Simulation summary

KLaHf2O6 (#38) / r2SCAN / directionally averaged hole effective mass (harmonic mean) 1.407 m0
zinc-blende CdTe (F-43m) / WC / volume 34.4 Å^3/atom [experiment: volume = 34.01 Å³/atom (diffraction)]
TiMo3N4 (#187) / PBE / a-axis lattice constant 2.857 angstrom / unit-cell parameter c 11.34 angstrom / ρ 8.120 g/cc / average nearest-neighbour interatomic distance 2.151 angstrom / shortest bond length from Ti to its first coordination sphere 2.159 angstrom / maximum first-shell Ti–neighbour separation r_max 2.159 angstrom
Rb2PbSeSO6 (R-3m) / PBEsol (remark: doubtful) / directionally averaged hole effective mass (harmonic mean) 5.243 m0
LaPd2Si (#166) / PW91 / volume 20.4 Å^3/atom
SnGe2WO8 (#35) / LDA (remark: doubtful: it includes the strain energy of another functional's geometry) / E_form -2.02 eV atom⁻¹
Zn2Sc3AlO8 (#166), (0001) biaxial strain, ε_∥ = +2%, ε_⊥ = 0 / rigid-ion Morse (force field) / elastic strain energy 10.94 meV per atom / average of the two in-plane principal stresses (tension taken as positive) 7.371 GPa
SiGe (#156) / PBE / a-axis lattice constant 3.961 angstrom / unit-cell parameter c 12.99 angstrom / ρ 3.790 g/cc / average nearest-neighbour interatomic distance 2.407 angstrom / shortest bond length from Ge to its first coordination sphere 2.426 angstrom / maximum first-shell Ge–neighbour separation r_max 2.501 angstrom
Ge5SSeTe3 (#8), uniaxially strained by +1% along [010] / LDA / elastic strain energy 0.619 meV per atom / stress along the uniaxial loading direction (positive for tension) 0.839 GPa
In6TeO12 (#148) / PET-OMAD-S (machine-learned potential) / volume 12.5 Å^3/atom
AlCu (#166), uniaxially strained by +1% along [0001] / PBE / volume 13.9 Å^3/atom [experiment: unstrained AlCu (C2/m): volume = 14.03 Å³/atom (diffraction)]
SrIn2As2 (#194), uniaxially strained by -2.4% along [11-20] / MACE-MPA-0 (machine-learned potential) / lowest ω_opt(Γ) (< 0 if imaginary) 30.83 cm⁻¹
In8P5As3 (#6) / PBE / volume 27.5 Å^3/atom
B20 RuSi, +1% equibiaxial strain in (001) / HSE06 (remark: doubtful: the step to a band edge, which was taken from another method's bands, may not hold here) / calculated minimum direct band gap 0.737 eV [experiment: unstrained RuSi (P213): band gap = 0.31 eV (activated resistivity)]
CdI2-type HfSe2, -0.8% equibiaxial strain in (0001) / PET-OMAD-S+D3(BJ) (machine-learned potential) (remark: without LO-TO splitting) / highest optical phonon frequency at Γ 228 cm⁻¹
EuNi2As2 (#139) / PBE / a-axis lattice constant 4.110 angstrom / unit-cell parameter c 10.14 angstrom / ρ 8.130 g/cc / average nearest-neighbour interatomic distance 2.539 angstrom [experiment: a = 4.101, c = 10.047 Å (tetragonal ThCr2Si2 type, single crystal, 2 K, single-crystal neutron diffraction)]
Mo2ZrCN2 (#139) / PBEsol / E_form -0.56 eV atom⁻¹
Ta7Mn6C8 (#175) / PBE / a-axis lattice constant 9.567 angstrom / unit-cell parameter c 2.992 angstrom
Sr4Mn2V2O9 (#69) / r2SCAN / highest spin magnetic moment among all atomic sites 3.970 μ_B
Sc8InGaAl2N12 (#2), -4.5% equibiaxial strain in (001) / r2SCAN / volume 10.1 Å^3/atom
CPb3 (#115), +3% equibiaxial strain in (001) / PET-MAD-S 1.6 (machine-learned potential) / elastic strain energy 8.526 meV per atom / average of the two in-plane principal stresses (tension taken as positive) 1.499 GPa
CdHgS2 (P3m1), +2% uniaxial strain along [11-20], other dimensions held / LDA / elastic strain energy 2.811 meV per atom / stress along the uniaxial loading direction (positive for tension) 1.825 GPa
Ti2Sn2S7Se, two-dimensional structure, uniaxial strain of +3.2% parallel to the shortest primitive vector / PET-MAD-S 1.6 (machine-learned potential) / elastic strain energy 7.620 meV per atom / 2D uniaxial stress σ (positive in tension) 2.007 N/m
AgCuAl3 (#8) / PBEsol / calculated bandgap energy 0.00 eV